The (111) facet of cuprite (Cu2O) (thickness t = 9.7 Å) was studied in GLLB-SC, where its theoretical Eg^dir equals 1.300 eV. Measurements on bulk Cu2O (cuprite, Pn-3m) find a band gap of 2.1 eV.

H4NBr phase IV was studied in r2SCAN, where its theoretical Eg^dir equals 4.865 eV.

Within PBE+D3, wurtzite SiC (10-10) (film thickness: 13.4 Å, termination: H) is found to have a theoretical Eg^dir of 3.039 eV. When bulk SiC (3C, F-43m) is measured, the smallest direct gap is 6.0 eV (298 K).

Within WC, thenardite (Na2SO4) [Fddd] is found to have a theoretical Eg^dir of 5.194 eV.

CdPbSSe (11-20) [R3m] (thickness t = 4.1 Å) was studied in HSE06@PBE, where its theoretical Eg^dir equals 2.954 eV.

The (100) surface of Cd2ZnSe3 [I-4m2] (6.4 Å film) was studied in PBE+D3(BJ), where its theoretical Eg^dir equals 1.696 eV. Measurements on bulk Cd2ZnSe3 (alloy, P63mc) find a band gap of 1.99 eV (295 K, photoluminescence).

The (11-20) surface of SnGe [P3m1] (4.3 Å film, hydrogen-capped) was studied in PBEsol, where its theoretical Eg^dir equals 1.753 eV.

RbBr (110) [Pm-3m] (thickness t = 16.8 Å) was studied in RPBE, where its theoretical Eg^dir equals 3.913 eV. In experiments on bulk RbBr (rocksalt, Fm-3m), the band gap is 7.4 eV.

Within HSE06@PBE, Na5Cl3Br2 (001) [C2/m] (thickness t = 12.8 Å) is found to have a theoretical Eg^dir of 5.676 eV.

Zn2STe (11-20) [R3m] (thickness t = 8.1 Å) was studied in PBEsol, where its theoretical Eg^dir equals 1.880 eV.

Within PBE, 15R-ZnS (11-20) (thickness t = 5.8 Å) is found to have a theoretical Eg^dir of 2.595 eV. In the lab, bulk ZnS (sphalerite, F-43m) shows a band gap of 3.6 eV (at Γ).

PbMgSe2 (11-20) [R-3m] (thickness t = 4.1 Å) was studied in HSE06@PBE, where its theoretical Eg^dir equals 3.231 eV.

Within PBE, GaIn2PAs2 (100) [I-4m2] (thickness t = 4.2 Å) is found to have a theoretical Eg^dir of 1.310 eV.

Within rev-vdW-DF2, the (11-20) surface of LiAlS2 [P3m1] (11.3 Å film) is found to have a theoretical Eg^dir of 2.413 eV.

The (11-20) surface of BAlN2 [P3m1] (5.7 Å film) was studied in HSE06, where its theoretical Eg^dir equals 3.449 eV.

Within r2SCAN, rutile HfO2 (110) (thickness t = 13.5 Å) is found to have a theoretical Eg^dir of 4.457 eV. In experiments on bulk HfO2 (monoclinic, P21/c), the smallest direct gap is 5.61 eV (powder, 300 K, diffuse reflectance).

GeSiO4 [P21] was studied in RPBE, where its theoretical Eg^dir equals 4.532 eV.

SnSiO4 (100) [P-421m] (thickness t = 4.5 Å) was studied in RPBE, where its theoretical Eg^dir equals 2.584 eV.

A nanosheet of InTe [P63/mmc] (layer count 1) was studied in LDA, where its theoretical Eg^dir equals 1.522 eV. As measured, InTe (P63/mmc) has a band gap of 2.1 eV (film, 1 layer, scanning tunnelling spectroscopy).

Ge2Si [Pmn21] was studied in PBE, where its theoretical Eg^dir equals 0.619 eV.

Sc3In2N5 [C2/m] was studied in PBE0+D3(BJ), where its theoretical Eg^dir equals 3.359 eV.

Within PBEsol, Rh2O3(II)-type In2O3 (010) (thickness t = 5.5 Å) is found to have a theoretical Eg^dir of 0.711 eV. As measured, bulk In2O3 (cubic, Ia-3) has a band gap of 2.8 eV (direct).

zinc-blende GaN (110) (thickness t = 11.1 Å) was studied in HSE06@PBE, where its theoretical Eg^dir equals 2.842 eV. Measurements on bulk GaN (sphalerite, F-43m) find a band gap of 3.27 eV.

Within PBE, AlH3 (001) [Pnnm] (thickness t = 8.6 Å) is found to have a theoretical Eg^dir of 2.382 eV. In experiments on bulk AlH3 (R-3c), the optical gap is 3.72 eV (powder, UV-vis diffuse reflectance absorption edge).

Within SCAN, the (001) surface of AgReO4 [I41/a] (11.3 Å film) is found to have a theoretical Eg^dir of 2.342 eV.

Within LDA, wurtzite CuCl (11-20) [P63mc] (thickness t = 3.7 Å) is found to have a theoretical Eg^dir of 1.778 eV. As measured, bulk CuCl (F-43m) has a band gap of 3.3 eV (approximate).

C40 CrSi2 [P6222] was studied in HSE06, where its theoretical Eg^dir equals 1.593 eV. As measured, CrSi2 (P6222) has a smallest direct gap of 0.67 eV (optical absorption).

Within PBE+D3, GaAl3As4 (11-20) [R3m] (thickness t = 6.0 Å) is found to have a theoretical Eg^dir of 0.313 eV. As measured, bulk Ga0.25Al0.75As (alloy, F-43m) has a smallest direct gap of 2.42 eV (300 K, Schottky barrier photoresponse).

Within HSE06@PBE, the (11-20) surface of wurtzite GaSb [P63mc] (10.8 Å film) is found to have a theoretical Eg^dir of 1.572 eV. Measurements on GaSb (P63mc) find a band gap of 0.84 eV (nanostructure, monochromated valence EELS onset).

Within PBE0@PBE, Mg2SO [P4/mmm] is found to have a theoretical Eg^dir of 5.119 eV.

The (001) surface of rutile ZnF2 [P42/mnm] (6.3 Å film) was studied in HSE06@PBE, where its theoretical Eg^dir equals 6.419 eV. Experimentally, bulk ZnF2 (P42/mnm) has a band gap of 7.0 eV.

Sn2PbS3 (10-10) [P-3m1] (thickness t = 14.5 Å) was studied in PBE, where its theoretical Eg^dir equals 0.745 eV.